- ordered Mg0.5Cd2.5As2 (space group #59): Boltzmann equation in r2SCAN+rVV10 share of the lattice thermal conductivity that is tunnelling between modes in r2SCAN with dispersion forces at 300 K 42 %, mean width of the phonons, as a share of their frequency, in r2SCAN with dispersion forces at 300 K 6.4 %
- Sn3GeS4 (space group R3): r2SCANh theoretical least direct gap 2.08 eV, theoretical band gap with spin-orbit coupling 2.05 eV, density 4.58 g/cm³, energy above competing phases 27 meV/atom [measured: Ge0.25Sn0.75S (Pnma): smallest direct gap = 1.31 eV (nanostructure, diffuse reflectance), band gap = 1.27 eV (nanostructure, diffuse reflectance)]